DFT-HSE06 run on TeO₂ [Pbcn, no. 60] finished: calculated electronic band gap = 3.42 eV; vs lab value: TeO2 (P41212): band gap = 3.58 eV (powder, 295 K, diffuse reflectance)
rev-vdW-DF2 run on BaSn2As2 [R-3m] finished: calculated electronic band gap = 0.00 eV
DFT-r2SCAN run on SnInCuCo₂Ta₂HfGe [P3m1, no. 156] finished: calculated electronic band gap = 0.72 eV
PBE0 run on Ca₁₆Si₇PoO₃₂ [Pm, no. 6] finished: calculated electronic band gap = 5.12 eV
HSE06 with spin-orbit coupling run on InSe [P3̄m1, no. 164] finished: calculated electronic band gap = 1.12 eV; vs lab value: InSe (rhombohedral, R3m): band gap = 1.32 eV (indirect)
DFT-HSE06 run on MgBe3Te4 [I-42m] finished: calculated electronic band gap = 2.74 eV
DFT-HSE06 run on Cd4Ta2O9 [P-3c1] finished: calculated electronic band gap = 3.53 eV
DFT-r2SCAN run on UNaO₃ [Pnma, no. 62] finished: calculated electronic band gap = 1.62 eV
DFT-r2SCAN run on VNiPt [Ama2] finished: calculated electronic band gap = 0.00 eV
DFT-HSE06 run on RaB₆ [Pm3̄m, no. 221] finished: calculated electronic band gap = 0.69 eV
DFT-HSE06 run on SrBiGeOHSe₃ [C2/m, no. 12] finished: calculated electronic band gap = 1.29 eV
r²SCAN+U+rVV10 run on Mn2GeSi4O12 [P1] finished: calculated electronic band gap = 2.62 eV
r²SCANh run on Nb₁₁PdSr₈Tl₄O₃₉F [P4, no. 75] finished: calculated electronic band gap = 2.35 eV
r²SCANh run on TaBO4 [I41/amd] finished: calculated electronic band gap = 4.98 eV
DFT-r2SCAN run on Mo₃C₂ [Cmcm, no. 63] finished: calculated electronic band gap = 0.00 eV; vs lab value: Mo3C2 (complex hexagonal, P63/mmc): band gap = 0 eV (a metal, no gap)
r²SCAN+U+rVV10 run on MoScCu₈Tl₂₂Br₄₈ [P1̄, no. 2] finished: calculated electronic band gap = 0.29 eV